crystal; symmetry; system; method; bulk modulus K [GPa]; experiment
NiAs-type AlAs; P63/mmc; -; PET-MAD-S 1.6 (machine-learned potential); 90; bulk modulus 73 GPa (NiAs type, high-pressure phase, extrapolated to zero pressure, EDXD)
wurtzite InP; -; -; MACE-MPA-0+D3(BJ) (machine-learned potential); 68; InP (F-43m): bulk modulus 71 GPa (from measured elastic constants)
hexagonal ordered Hf0.5Zr0.5CuGa; P-6m2; superlattice period 2 + 2; MACE-MPA-0 (machine-learned potential); 114; -
tetragonal Co2HfNi2Pt; P-4m2; superlattice period 2 + 2; SevenNet-0 (machine-learned potential); 190; -
BaSrAu2P2; Pmm2; 2 + 2 superlattice; SevenNet-l3i5 (machine-learned potential); 53; -
zinc-blende ScN; F-43m; -; SevenNet-0 (machine-learned potential); 150; ScN (Fm-3m): bulk modulus 221 GPa (powder, synchrotron XRD in a diamond anvil cell to 53.9 GPa)
monoclinic CuGeNiZn2; P2/m; superlattice period 1 + 1; PBEsol; 127; -
LaScAl4; F-43m; 1 + 1 superlattice; PBEsol; 78; -
tetragonal ordered Mo0.5W0.5FePt2; P4/mmm; superlattice period 1 + 1; PET-OMat-S (machine-learned potential); 219; -
NiPtZn6; P4/mmm; 1 + 1 superlattice; PET-OMat-S (machine-learned potential); 119; -
Fr2ZnCdAs2; P-6m2; 1 + 1 superlattice; PET-MAD-S 1.6 (machine-learned potential); 30; -
tetragonal GeNi2SiY; P4/nmm; superlattice period 1 + 1; PBEsol; 145; -